Computed values

Formula & Symmetry & Case & Functional & Average volume per atom [Å³/atom] & measured \\
\hline
Ga$_2$Au$_2$Y & I4/mmm & - & optB88-vdW & 20.5 & - \\
RbMgH2F & P4/mmm & - & WC & 13.6 & - \\
Zr4RuAlC2 & P-6m2 & - & HSE12s & 16.2 & - \\
Cu2GaAsSe4 & I-42m & - & DFT-PBEsol & 22.6 & - \\
In$_7$As$_2$Sb$_5$ & R3m & +1.5% uniaxial deformation along [11-20] & hybrid DFT (HSE06) & 33.4 & - \\
MoTiSi$_4$ & P4/mmm & - & SCAN+rVV10 & 13.6 & - \\
Cu & Fm-3m & +1% uniaxial strain along [110] & optB86b-vdW & 11.7 & unstrained Cu (Fm-3m): volume 11.81 Å³/atom (diffraction) \\
CaGaP & P4/nmm & - & DFT-PBEsol & 22.5 & - \\
ZnCuPtTi & I-4m2 & - & DFT (r2SCAN) & 14.1 & - \\
kesterite Cu2ZnSnSe4 & I-4 & - & mBEEF & 23.4 & Cu2ZnSnSe4 (I-42m): volume 22.93 Å³/atom (diffraction) \\
Al$_2$GaYN$_4$ & Pmm2 & +3.6% uniaxial deformation along [010] & r2SCAN+D3(BJ)-ATM & 12.2 & - \\
CoNiS$_2$ & R-3m & - & DFT-PBEsol & 14.6 & - \\
PtNaRbC$_2$ & P3m1 & - & DFT-PBEsol & 22.8 & - \\
TaRhNiLi & I-4m2 & - & hybrid DFT (HSE06) & 13.3 & - \\
GaIr$_3$Gd$_2$ & R-3m & - & DFT-PBEsol & 17.6 & - \\
AuPd$_3$Ca$_2$ & R-3m & - & DFT (r2SCAN) & 19.4 & - \\